First-principles data

With GFN1-xTB (tight binding), we obtain for NbTaW$_{12}$ [Cmmm, orthorhombic] a bulk modulus B of 287 GPa.

With MACE-MPA-0 (machine-learned potential), we obtain for Co$_3$Ni$_3$Pt$_2$ [P4mm, tetragonal] a bulk modulus B of 212 GPa.

Calculations on zinc-blende indium(III) arsenide with PBE+D3(BJ) yield a bulk modulus B of 54 GPa. As measured, InAs (F-43m) has a bulk modulus of 57.9 GPa (zincblende).

With DFT-PBEsol, we obtain for luzonite-type Ga$_3$InP$_4$ (remark: doubtful) a bulk modulus B of 90 GPa.

With MACE-MPA-0 (machine-learned potential), we obtain for C$_5$Hf$_4$NZr$_2$ [C2, monoclinic] a bulk modulus B of 285 GPa.

With DFT-PBEsol, we obtain for Hg$_4$SeTe$_3$ [P$\bar{4}$3m, cubic] a bulk modulus B of 44 GPa.

With PET-OMat-S (machine-learned potential), we obtain for Mo$_2$N$_6$Ta$_3$W [P3, trigonal] a bulk modulus B of 328 GPa.

Calculations on AgAl$_2$Cu [R3m, rhombohedral] with EAM (force field) yield a bulk modulus B of 110 GPa.

Calculations on HfNZr [Pmn2$_1$, orthorhombic] with PET-OMAD-S (machine-learned potential) (remark: doubtful: the cell is unstable against strain in DFT) yield a bulk modulus B of 176 GPa.

Calculations on AsCuGaPt [P3m1, trigonal] with MACE-MPA-0 (machine-learned potential) yield a bulk modulus B of 95 GPa.

With PET-OMat-S (machine-learned potential), we obtain for Co$_4$CuFe$_3$Mn$_4$Ni$_4$ [I4mm, tetragonal] a bulk modulus B of 159 GPa.

With PET-OMat-S (machine-learned potential), we obtain for AgIn$_3$Ni [P3m1, trigonal] a bulk modulus B of 68 GPa.

With rigid-ion Morse (force field), we obtain for GeO$_{12}$Si$_4$Sn [C2, monoclinic] a bulk modulus B of 30 GPa.

Calculations on GaInSeTe [R3m, rhombohedral] with PBE+D3 yield a bulk modulus B of 25 GPa.

Calculations on Br$_7$ClHfZr [P1, triclinic] with PET-MAD-S 1.6+D3(BJ) (machine-learned potential) yield a bulk modulus B of 12 GPa.

With PET-MAD-S 1.6+D3(BJ) (machine-learned potential), we obtain for CsKF2 [P4/mmm] a bulk modulus B of 26 GPa.

Calculations on rock-salt tin(II) sulfide with DFT-PBEsol yield a bulk modulus B of 64 GPa. When SnS (Pnma) is measured, the bulk modulus is 38.68 GPa (polycrystal, 97% dense, ultrasonic speeds).

With PET-OMAD-S (machine-learned potential), we obtain for CuAu-ordered AsGa$_2$Sb a bulk modulus B of 54 GPa.

With MACE-MPA-0+D3(BJ) (machine-learned potential), we obtain for Li$_2$NbO$_6$Ta [R$\bar{3}$, rhombohedral] a bulk modulus B of 147 GPa.

Calculations on NTiW [P3m1, trigonal] with PET-MAD-S 1.6 (machine-learned potential) yield a bulk modulus B of 270 GPa.

Calculations on LiGaSi [F-43m] with DFT-PBEsol yield a bulk modulus B of 64 GPa.

With DFT-PBEsol, we obtain for AlInK$_2$Te$_4$ [I$\bar{4}$2m, tetragonal] a bulk modulus B of 20 GPa.

With DFT (r2SCAN), we obtain for Pb$_4$Se$_3$Te [R3m, rhombohedral] a bulk modulus B of 34 GPa.

Calculations on C$_4$SiW$_3$ [P$\bar{4}$3m, cubic] with PET-OMat-S (machine-learned potential) yield a bulk modulus B of 235 GPa.

Calculations on CHfNTi [P4/mmm, tetragonal] with PET-OMat-S (machine-learned potential) yield a bulk modulus B of 243 GPa.

Calculations on Al$_2$CoNi [I4/mmm, tetragonal] with EAM (force field) yield a bulk modulus B of 157 GPa.

Calculations on K$_8$SSe$_3$ [Pm$\bar{3}$m, cubic] with DFT-PBE yield a bulk modulus B of 16 GPa.

With PET-MAD-S 1.6 (machine-learned potential), we obtain for Ge$_4$HfSi$_4$Ti$_2$V [C222, orthorhombic] a bulk modulus B of 129 GPa.

Calculations on IrPd$_3$ [Pm$\bar{3}$m, cubic] with PET-OMat-S (machine-learned potential) yield a bulk modulus B of 191 GPa.

With DFT (r2SCAN), we obtain for AlInN$_2$ [R$\bar{3}$m, rhombohedral] a bulk modulus B of 224 GPa.

With SevenNet-l3i5 (machine-learned potential), we obtain for GeNiRuSi [P2$_1$, monoclinic] a bulk modulus B of 174 GPa.

Calculations on AlGaP$_2$ [P$\bar{4}$m2, tetragonal] with PET-OMat-S (machine-learned potential) yield a bulk modulus B of 78 GPa.